First-principles data

Within HSE, YAlInN<sub>3</sub> (yttrium aluminum indium nitride) (P3m1) is found to have a computed minimum direct energy gap of 3.126 eV. Ga<sub>2</sub>AlSb<sub>3</sub> (gallium aluminum antimonide) (Imm2) was studied in GGA-PBEsol, where its hole effective mass (harmonic mean over directions) equals 0.071 m₀. Within GGA-PBEsol, hcp palladium is found to have a crystallographic density D<sub>x</sub> of 12.05 g/cm^3, a ⟨d<sub>NN</sub>⟩ of 2.723 Å, a unit-cell parameter a of 2.723 Å, a cell length c of 4.567 Å and a ⟨d<sub>NN</sub>⟩ (Pd site, 12-fold coordination) of 2.748 Å. When Pd (Fm-3m) is measured, the density is 12 g/cm³ (at STP). Within GFN1-xTB (tight binding), Ge1 Si7 (R3m) (-0.75% biaxial strain in the (0001) plane) is found to have a hole effective mass (harmonic mean over directions) of 0.289 m₀, a ΔE vs. the undeformed cell of 1.402 meV per atom and a mean in-plane stress (negative in compression) of -1.366 GPa. TiO2 (P3121) was studied in WC, where its atomic volume equals 19.5 A^3/atom. In the lab, TiO2 (P42/mnm) shows a volume of 10.40 Å³/atom (diffraction). Within PW91, Fe (iron) (Fm-3m) (remark: doubtful) is found to have an elastic stiffness constant C<sub>44</sub> of 184.9 GPa, a Voigt-Reuss-Hill Poisson ratio ν<sub>VRH</sub> of 0.307, a longitudinal wave speed c<sub>L</sub> in a polycrystal of 7.210 km/s, a polycrystalline shear wave velocity of 3.805 km/s and an elastic Debye temperature θ<sub>D</sub> of 583.0 K. In the lab, Fe (Im-3m) shows a Poisson's ratio of 0.29 (polycrystal, 295 K) and a longitudinal speed of sound of 5.92 km/s (acoustic wave velocities). In the lab, Fe (α, Im-3m) shows a transverse speed of sound of 3.24 km/s (298 K). In the lab, Fe (α, bcc, Im-3m) shows a Debye temperature of 467 K. Within vdW-DF-cx, Al4 B7 Ga1 N12 (P3m1) is found to have a computed band-gap energy of 2.82 eV. Ge3 Ni2 Pd2 Si1 (Pm) was studied in PET-OMat-S (machine-learned potential), where its ΔH<sub>f</sub> equals -0.38 eV atom⁻¹. Within LDA+U, Pb<sub>2</sub>TiHfO<sub>6</sub> (lead titanium hafnium oxide) (P4/mmm) (at 4 GPa) is found to have a hole effective mass (harmonic mean over directions) of 0.423 m₀. Li4Cu2GeSb (P-4m2) (+1.2% biaxial strain in the (100) plane) was studied in GGA-PBE, where its atomic volume equals 14.8 A^3/atom. Within GGA-PBEsol, a freestanding sheet of CuSn<sub>3</sub>O<sub>4</sub> (copper tin oxide) (remark: doubtful) is found to have a vacuum work function of 4.85 eV. the W-Mo-Ir-Cu compound W<sub>3</sub>MoIr<sub>2</sub>Cu<sub>2</sub> (Pm) (-1.5% biaxial strain in the (010) plane) was studied in r²SCAN, where its unit-cell parameter a equals 5.275 Å, its unit cell dimension b equals 4.494 Å, its cell length c equals 5.424 Å, its crystallographic density D<sub>x</sub> equals 17.03 g/cm^3, its ⟨d<sub>NN</sub>⟩ equals 2.622 Å and its shortest bond length from Cu to its first coordination sphere equals 2.636 Å. Tl (thallium metal) (P6<sub>3</sub>/mmc) (at 1.5 GPa) was studied in GGA-PBE, where its near-Fermi-level density of states (DOS, window half-width ≈ 0.2 eV) equals 0.439 states/eV per atom, its ⟨v<sub>F</sub>⟩ equals 11.01 10⁵ m/s, its intraband plasma frequency ω<sub>p</sub> (isotropic average) equals 7.581 eV, its bare in-plane plasma frequency ω<sub>p</sub>,ab equals 7.062 eV, its c-axis Drude plasma frequency equals 8.525 eV and its directionally averaged resistivity–mean free path product equals 10.98 10⁻¹⁶ Ω m². tetragonal scheelite BVO (+0.75% uniaxial strain along [110]) was studied in GGA-PBEsol, where its computed band-gap energy equals 2.05 eV. Within GGA-PBEsol, cubic strontium stannate (Pm-3m) (at 4 GPa) is found to have an atomic volume of 13.1 A^3/atom. Measurements on SrSnO3 (Pnma) at ambient pressure find a volume of 13.13 Å³/atom (diffraction). Within GGA-PBEsol, hexagonal diamond silicon (P6<sub>3</sub>/mmc) (+3% biaxial strain in the (0001) plane) is found to have a computed band-gap energy of 0.26 eV. Experimentally, unstrained Si (4-layer polytype, P63/mmc) has a band gap of 1.2 eV (optical transmission). Within LDA, B2 TiRu (Pm-3m) (+1% uniaxial strain along [001]) is found to have an atomic volume of 14.0 A^3/atom. Experiment gives unstrained TiRu (Pm-3m) a volume of 14.47 Å³/atom (diffraction). Within HSE03, a freestanding sheet of Ge2 S4 Se3 Sn2 Te1 is found to have a vacuum work function of 5.67 eV. C1 Cd1 S1 Si1 (P3m1) was studied in GGA-PBE (remark: without LO-TO splitting), where its highest Γ-point phonon frequency equals 616 cm^-1. Within r²SCAN, As1 Ga3 P2 (Imm2) is found to have a computed band-gap energy of 1.76 eV. Within SevenNet-l3i5 (machine-learned potential), Sr2HfRuO6 (I4/m, tetragonal) (remark: without LO-TO splitting) is found to have a highest Γ-point phonon frequency of 784 cm^-1. AlTaO4 (P-4m2) was studied in SevenNet-0 (machine-learned potential), where its atomic volume equals 10.0 A^3/atom. In experiments on AlTaO4 (C2/m), the volume is 11.73 Å³/atom (diffraction). Within LDA, Sb2PI (P3m1) (at 1.5 GPa) is found to have a near-Fermi-level density of states (DOS, window half-width ≈ 0.4 eV) of 0.423 states/eV per atom. Within GGA-PBE, Ba<sub>2</sub>FeNbO<sub>6</sub> (BFN) (P4/mmm) (spins alternating (100) planes) is found to have an atomic volume of 13.7 A^3/atom.